hcp Ru (space group P63/mmc), at 9 GPa
functional: DFT (PBEsol)
electronic DOS in a window of about ±0.2 eV centered on the Fermi energy: 0.737 states/eV per atom
mean Fermi velocity ⟨vF⟩: 7.229 10⁵ m/s
Hill-averaged shear modulus GH: 232.3 GPa
Young's modulus (Voigt–Reuss–Hill average): 582.4 GPa
C11: 695.5 GPa
C12: 242.5 GPa
experimental value: Ru (P63/mmc) at ambient pressure: Young's modulus = 412 GPa, C11 = 576.3 GPa; Ru (hcp, P63/mmc) at ambient pressure: shear modulus = 173 GPa, C12 = 187.8 GPa (single crystal, 298 K, adiabatic)